DFT results

We ran PET-OMAD-S (machine-learned potential) on CrB-type YGe (Cmcm, No. 63) (ε_biax = +1.6% in the (001) plane, all other strains zero) (remark: without LO-TO splitting) and found that its highest optical phonon frequency at Γ is 199 cm-1. When MgZnHg2S4 (I-42m, No. 121) is calculated with r2SCAN (remark: without LO-TO splitting), the highest optical phonon frequency at Γ is 335 cm-1. We ran SCAN on SnSi3 (P-4m2) (+3% uniaxial strain along [100]) and found that its strain energy E_s is 8.750 meV/atom and its uniaxial stress (tension positive) is 3.940 GPa. We ran r2SCAN on Ag2B2SeTe3 (C2, No. 5) (biaxial ε_∥ = +3%, (001) plane) and found that its low-frequency dielectric constant is 12. When Cd2Zn2S3Te (R3m) (-3% biaxial strain in the (0001) plane) is calculated with SG4, the strain energy E_s is 14.40 meV/atom and the direction-averaged in-plane stress σ_ip (positive for tension) is -3.188 GPa. When Sc3SnTe2 (Immm) is calculated with N12, the density of states N(E) averaged over approximately E_F ± 0.2 eV is 0.423 states/eV per atom. We ran HSE06 on Hf2S (P6_3/mmc, No. 194) (uniaxial strain ∥ [11-20]: +2.4%, transverse dimensions constant) and found that its density of states N(E) averaged over approximately E_F ± 0.2 eV is 0.315 states/eV per atom, its strain energy E_s is 7.723 meV/atom and its uniaxial stress (tension positive) is 5.081 GPa. We ran PBEsol on CsPSO2 (Immm) and found that its enthalpy of formation is -1.7 eV/atom. When Rb2In2SiGe3O12 (P1) (on the lattice of K2In2SiGe3O12) is calculated with r2SCAN (remark: without LO-TO splitting), the highest optical phonon frequency at Γ is 991 cm-1. We ran HSEsol on Hg2SSe (I-42d, No. 122) (constrained to the Cd2SSe lattice) and found that its calculated E_gap is 0.0 eV. We ran EAM (force field) on TiPd7 (Fm-3m, No. 225) (biaxial ε_∥ = +1.5%, (001) plane) and found that its strain energy E_s is 2.034 meV/atom and its direction-averaged in-plane stress σ_ip (positive for tension) is 1.335 GPa. We ran r2SCAN on SrPt3Al2 (P6/mmm, No. 191) (constrained to the LaPt3Al2 lattice) and found that its bulk resistivity at room temperature is 10 μΩ cm. When Li2RhO2F (P-3m1, No. 164) is calculated with r2SCAN, the conduction-band effective mass is 1.34 mₑ. When W2TaB2 (P4/mbm, No. 127) is calculated with LAK, the enthalpy of formation is -0.3 eV/atom. We ran PBEsol on Na2PdO2 (Cmc21) and found that its calculated E_gap is 1.5 eV. When Zn3Ge (Pm-3m, No. 221) is calculated with vdW-DF3-opt2, the density of states N(E) averaged over approximately E_F ± 0.2 eV is 0.364 states/eV per atom. We ran HSE06+D3(BJ) on HfSSe (P-3m1, No. 164) and found that its lowest optical-branch frequency at the BZ center (negative for an imaginary mode) is 27.75 cm-1. We ran MACE-MPA-0+D3(BJ) (machine-learned potential) on CdI2-type SiS2 (P-3m1, No. 164) (ε_biax = +3% in the (0001) plane, all other strains zero) and found that its lowest optical-branch frequency at the BZ center (negative for an imaginary mode) is 216.4 cm-1. When Nb4CuSn (I422, No. 97) is calculated with HISS, the density of states N(E) averaged over approximately E_F ± 0.2 eV is 0.551 states/eV per atom, the VRH shear modulus G is 99.73 GPa, the Young's modulus E in the Hill approximation is 254.4 GPa, the stiffness matrix element C11 is 284.2 GPa, the stiffness matrix element C12 is 154.1 GPa and the stiffness matrix element C13 is 121.8 GPa. When CH2ClF (P2_1, No. 4) is calculated with rVV10 (remark: doubtful: two programs disagree under rVV10), the cell volume per atom is 13 Å^3/atom. When it is measured, the volume is 13.39 Å³/atom (30 K, diffraction). When KGaO2 (P63/mmc) is calculated with r2SCAN+D3(BJ)-ATM, the enthalpy of formation is -2.0 eV/atom. We ran r2SCAN on TiNbRu3Al (Amm2, No. 38) and found that its density of states N(E) averaged over approximately E_F ± 0.2 eV is 0.176 states/eV per atom, its ħω_p (directional average) is 3.049 eV and its product of resistivity and electron mean free path, averaged over directions is 30.45 10⁻¹⁶ Ω m². We ran HSE06 on In2Ga2P2SbAs (P2, No. 3) and found that its calculated min. direct gap is 0.599 eV. We ran r2SCAN on In3AlSb2As2 (R3m, No. 160) and found that its lowest optical-branch frequency at the BZ center (negative for an imaginary mode) is 30.11 cm-1.